delafossite PdCoO2 in No. 166 | GGA-PBEsol | unit cell dimension a: 2.813 angstrom | lattice parameter c: 17.63 angstrom [observed: a = 2.83, c = 17.743 Å (delafossite)]
ilmenite-type LiAsO3, O-site N (NO), on 1 of 24 sublattice sites | r²SCAN | unit cell dimension a: 4.828 angstrom | lattice parameter c: 14.18 angstrom | mean dopant-site bond length (CN = 3): 1.953 angstrom | relative variation of the volume per atom: 0.539 %
NbSiC2 in No. 186, Nb-site Sc (ScNb), on 1 of 8 sublattice sites | GGA-PBEsol | unit cell dimension a: 3.197 angstrom | lattice parameter c: 11.03 angstrom | mean dopant-site bond length (CN = 4): 2.145 angstrom | relative variation of the volume per atom: 0.624 %
hexagonal GaTe | PBE+D3(BJ) | unit cell dimension a: 4.079 angstrom | lattice parameter c: 16.63 angstrom [observed: a = 4.06, c = 16.96 Å (GaS type)]
2H-WSe2 | PBE+D3(BJ) | unit cell dimension a: 3.277 angstrom | lattice parameter c: 12.77 angstrom [observed: a = 3.29, c = 12.97 Å (diffraction)]
InAl5N6 in No. 156, Al-site Mg (MgAl) (site 5 of 5), 6.67% Mg doping | GGA-PBEsol | unit cell dimension a: 3.165 angstrom | lattice parameter c: 15.70 angstrom | mean dopant-site bond length (CN = 4): 2.057 angstrom | relative variation of the volume per atom: 0.789 %
ordered GaSe0.625S0.375 in No. 8 | PBE+D3(BJ) | unit cell dimension a: 15.88 angstrom | lattice constant b: 3.718 angstrom | lattice parameter c: 12.86 angstrom | ρ_calc: 4.633 g/cm^3 | mean NN distance: 2.410 angstrom | lattice angle β of the conventional cell: 97.91 °
Sr2PH in No. 156 | GGA-PBEsol | unit cell dimension a: 4.400 angstrom | lattice parameter c: 6.840 angstrom
ordered Hf0.5Zr0.5 in No. 187, Zr-site Y (YZr), 1-in-18 doping, with -3% equibiaxial strain parallel to (0001) | GGA-PBEsol | unit cell dimension a: 3.076 angstrom | lattice parameter c: 5.193 angstrom | mean dopant-site bond length (CN = 12): 3.147 angstrom | relative variation of the volume per atom: 0.365 %
InGaAl4N6 in No. 8, N-site S (SN) (site 5 of 6), 16.7% S doping | GGA-PBE | unit cell dimension a: 12.40 angstrom | lattice constant b: 3.223 angstrom | lattice parameter c: 8.128 angstrom | mean dopant-site bond length (CN = 4): 2.371 angstrom | relative variation of the volume per atom: 11.71 %
ScHf2Nb in No. 25, Hf-site Na (NaHf) (next to 6 Hf, 2 Nb and 4 Sc), 12.5% Na doping | GGA-PBE | unit cell dimension a: 3.136 angstrom | lattice constant b: 4.980 angstrom | lattice parameter c: 5.549 angstrom | mean dopant-site bond length (CN = 12): 3.158 angstrom | relative variation of the volume per atom: 0.505 %
orthorhombic PbCl2, Pb-site Sb (SbPb), 25% Sb doping | r²SCAN | unit cell dimension a: 7.724 angstrom | lattice constant b: 4.666 angstrom | lattice parameter c: 9.179 angstrom | mean dopant-site bond length (CN = 7): 3.062 angstrom | relative variation of the volume per atom: 3.608 %